Simulation summary

At the r2SCANh level, GeSb$_4$Se$_7$ (P$\bar{3}$m1) (remark: doubtful) shows a calculated VBM–CBM gap of 0.51 eV. At the DFT-r2SCAN level, 8H-carborundum (applied [11$\bar{2}$0]–[1$\bar{1}$00] shear of +1.8%) shows a calculated VBM–CBM gap of 1.98 eV. Experiment gives unstrained SiC (8H, P63mc) a band gap of 2.86 eV (indirect, exciton gap). According to OFR2, ScP (P63/mmc) has a calculated VBM–CBM gap of 0.00 eV. As measured, ScP (Fm-3m) has a band gap of 1.1 eV (p to d gap). At the SCAN0 level, BaScAgSe$_3$ (P2$_1$/m) ((001) biaxial strain, ε$_∥$ = +1.6%, ε$_⊥$ = 0) shows a calculated VBM–CBM gap of 2.47 eV. According to GLLB-SC, Mg$_2$ZnBN$_3$ (P6$_3$/mmc) (-0.75% isotropic strain within the (0001) plane) has a calculated VBM–CBM gap of 2.20 eV. According to DFT-PBEsol, MnIr$_2$Al (P4/mmm) has a calculated VBM–CBM gap of 0.00 eV. According to WC, TiSiC2 (P63mc) has a calculated VBM–CBM gap of 1.14 eV. At the N12-SX level, ordered In$_{0.8}$Al$_{0.2}$P (I$\bar{4}$m2) shows a calculated VBM–CBM gap of 2.01 eV. When In0.8Al0.2P (P63mc) is measured, the band gap is 1.8 eV (nanostructure, 300 K, broad cathodoluminescence peak assigned to the shell). At the DFT-HSE06 level, Ag$_3$Zn$_6$Ga$_2$BO$_{12}$ (I222) (+2.25% isotropic strain within the (010) plane) shows a calculated VBM–CBM gap of 1.70 eV. According to LAK, LaAlHfO$_5$ (C2/c) has a calculated VBM–CBM gap of 4.03 eV. At the DFT-HSE06 level, ZrPt$_7$ (Fm$\bar{3}$m) shows a calculated VBM–CBM gap of 0.00 eV. According to HSE06+D3, cinnabar (mercury(II) sulfide) (P3$_2$21) (2 GPa) (remark: doubtful: two programs disagree under rev-vdW-DF2) has a calculated VBM–CBM gap of 2.07 eV. In experiments on HgS (P3121) at ambient pressure, the band gap is 2.0 eV (red form). According to DFT-HSE06, Na3VTe4 (R3m) (at 6 GPa) has a calculated VBM–CBM gap of 0.52 eV. According to DFT-HSE06, Ba$_5$ZnCd$_5$ (Amm2) has a calculated VBM–CBM gap of 0.00 eV. At the DFT-r2SCAN level, PtRhNiAl3 (P4mm) (+2.4% uniaxial strain along [110], other dimensions held) shows a calculated VBM–CBM gap of 0.00 eV. At the DFT-HSE06 level, Cd$_3$BeS$_2$Te$_2$ (Pm) (-1.5% isotropic strain within the (001) plane) shows a calculated VBM–CBM gap of 1.23 eV. According to MS-PBEl, monoclinic Al5 Nb1 Ni1 Ti1 (P2) has a calculated VBM–CBM gap of 0.00 eV. At the MS-B86bl level, Na$_3$Ga (P4/mmm) shows a calculated VBM–CBM gap of 0.00 eV. According to DFT-r2SCAN, BaNi$_4$InO$_7$ (F$\bar{4}$3m) (++−− spin pattern) has a calculated VBM–CBM gap of 0.00 eV. At the B1WC level, Ba2ZnAsBi (P21/m) (-3% biaxial strain in the (010) plane) shows a calculated VBM–CBM gap of 0.89 eV. At the DFT (LDA) level, CdSnO$_2$ (Pmn2$_1$) (remark: doubtful: the gap is so narrow that the bands may be crossed or inverted) shows a calculated VBM–CBM gap of 0.08 eV. According to DFT-r2SCAN, Nb6Re (R-3) has a calculated VBM–CBM gap of 0.00 eV. According to DD-RSH-CAM, C6Cl4Te6Ru2 (C2/m) (at 2 GPa) has a calculated VBM–CBM gap of 1.97 eV. At the TASK level, Sr4Li4AsPBi2 (P-6m2) shows a calculated VBM–CBM gap of 1.99 eV.